DFT results

HSE06 run on BaSnP2O8 (C2/m) finished: computed direct band gap = 6.144 eV [lab value: optical gap = 3.65 eV (UV absorption edge, UV-Vis absorption)]
HSE06 run on N6TiZn3Zr2 (P31m, No. 157) finished: computed band gap = 2.87 eV
LDA run on AgInLi2 (F-43m, No. 216) finished: mean atomic volume = 16.2 Å^3/atom [lab value: volume = 17.74 Å³/atom (diffraction)]
r2SCAN run on VFe2ZnN (P4/mmm) (remark: not the ground state) finished: enthalpy of formation = -0.26 eV per atom
r2SCANh run on Br2I2PbTl2 (C2/m, No. 12) finished: mean atomic volume = 39.3 Å^3/atom
GFN1-xTB (tight binding) run on ordered Ga0.4Al0.6P0.8As0.2 (Imm2, No. 44) finished: Debye temperature derived from elastic moduli = 397.6 K
r2SCAN run on C5Mo2Ta2W (P3m1, No. 156) finished: mean atomic volume = 10.8 Å^3/atom
r2SCAN run on Ag2Cu2LaLuZn6 (Imm2, No. 44), -0.8% biaxial strain in the (010) plane finished: density of states within about 0.4 eV of the Fermi energy = 0.434 states/eV per atom, elastic strain energy = 1.199 meV atom⁻¹, average in-plane stress (σ_xx + σ_yy)/2 (tensile > 0) = -1.391 GPa
HSE06+D3 run on Bi2OS2 (P4/nmm, No. 129) finished: computed band gap = 1.23 eV [lab value: band gap = 0.99 eV (tetragonal layered, CeOBiS2 type, powder, diffuse reflectance)]
AK13 run on BaCu2S3SeTi (P1, No. 1) finished: hole effective mass (harmonic mean over directions) = 0.793 mₑ
r2SCAN run on Hg2PbS4Zn (I-42m, No. 121) finished: lowest optical phonon frequency at Γ (imaginary shown as negative) = 15.91 1/cm
HSE06 run on Sc2MoAl2Ga (C2/m), +1.8% shear strain between [010] and [100] finished: computed band gap = 0.00 eV